Simulation summary

crystal & space group & case & theory & volume [A^3/atom] & experimental value \\
\hline
LiIn & Pm$\bar{3}$m & - & r2SCAN & 19 & LiIn (Fd-3m): volume 19.53 Å³/atom (diffraction) \\
ordered RbAuI$_{2.5}$Cl$_{0.5}$ & Cm & -3% isotropic strain within the (100) plane & r2SCAN & 38 & - \\
orthorhombic-I HfO$_{2}$ & - & -0.8% isotropic strain within the (100) plane & PBEsol & 11 & unstrained HfO2 (Pbca): volume 11.04 Å³/atom (diffraction) \\
Nb$_{4}$BCS$_{2}$ & P$\bar{3}$m1 & - & PBE & 14 & - \\
W$_{2}$ZrSi$_{2}$ & I4/mmm & - & PBEsol & 16 & - \\
cubic CdZrO$_{3}$ & - & - & MACE-MPA-0 (machine-learned potential) & 14 & - \\
Ti$_{3}$Pt$_{3}$Ga$_{2}$B & Amm2 & - & PBEsol & 14 & - \\
Co$_{3}$GeSi$_{2}$ & Cmmm & -1% isotropic strain within the (010) plane & PET-OMat-S (machine-learned potential) & 11 & - \\
SnSi & Pmma & -2% biaxial strain in the (010) plane & PBEsol & 26 & - \\
ordered Si$_{0.5}$Ge$_{0.25}$Sn$_{0.25}$ & P$\bar{4}$m2 & - & LDA & 24 & - \\
Cs2CaZnBr6 & Fm-3m & - & PBE & 34 & - \\
In3NPSb & P3m1 & - & PET-MAD-S 1.6 (machine-learned potential) & 25 & - \\
LiAuB2C2 & Imm2 & - & PBEsol & 9 & - \\
SrFeNO$_{2}$ & P4/mmm & - & PBEsol & 11 & - \\
Pb$_{3}$As$_{2}$O$_{8}$ & C2 & - & PBEsol & 15 & Pb3As2O8 (P21/c): volume 15.04 Å³/atom (diffraction) \\
HfFeSe & F$\bar{4}$3m & under uniaxial strain of +2.4% in the [111] direction & PBE & 16 & - \\
ordered In$_{0.2}$Ga$_{0.4}$Al$_{0.4}$P & Imm2 & -1.2% isotropic strain within the (010) plane & GFN1-xTB (tight binding) & 22 & - \\
InGaO3 & R-3 & - & PET-OMAD-S (machine-learned potential) & 11 & InGaO3 (P63/mmc): volume 11.42 Å³/atom (diffraction) \\
InVP2Cl2 & #6 & - & rev-vdW-DF2 & 21 & - \\
WC-type VN & - & - & GFN1-xTB (tight binding) & 8 & VN (Fm-3m): volume 8.82 Å³/atom (293 K, diffraction) \\
half-Heusler TaFeSb & - & under uniaxial strain of +1.5% in the [110] direction & CHGNet 0.3.0 (machine-learned potential) & 18 & - \\
Hf$_{3}$ZrCN$_{3}$ & Pm & under uniaxial strain of +0.8% in the [100] direction & PBEsol & 12 & - \\
TiTaRu$_{2}$ & Fm$\bar{3}$m & under 12 GPa pressure & revPBE & 15 & - \\
ordered Sn$_{0.25}$Ge$_{0.75}$ & P3m1 & - & r2SCAN & 26 & - \\
Zr$_{4}$CP$_{4}$ & I4/mmm & +0.75% isotropic strain within the (001) plane & PBEsol & 24 & - \\
ZrNbN$_{2}$ & P4/mmm & -3.6% isotropic strain within the (110) plane & SevenNet-l3i5 (machine-learned potential) & 11 & - \\
SrTiSi$_{2}$ & Pmc2$_{1}$ & - & PET-OMAD-S (machine-learned potential) & 22 & - \\
CsBrF & I4/mmm & +0.75% biaxial strain in the (001) plane & PBE & 31 & - \\
HfGeO4 & P-421m & - & PBEsol & 11 & HfGeO4 (I41/a): volume 10.34 Å³/atom (diffraction) \\
Au & Fm-3m & - & r2SCAN & 18 & volume 16.96 Å³/atom (diffraction) \\
tetragonal BaTiO$_{3}$ & - & under uniaxial strain of +1% in the [001] direction & PET-OMAD-S (machine-learned potential) & 13 & unstrained BaTiO3 (P4mm): volume 12.86 Å³/atom (diffraction) \\
ordered In$_{4}$Sn$_{0.5}$Si$_{0.5}$O$_{8}$ & P$\bar{1}$ & under 6 GPa pressure & CHGNet 0.3.0+D3(BJ) (machine-learned potential) & 13 & - \\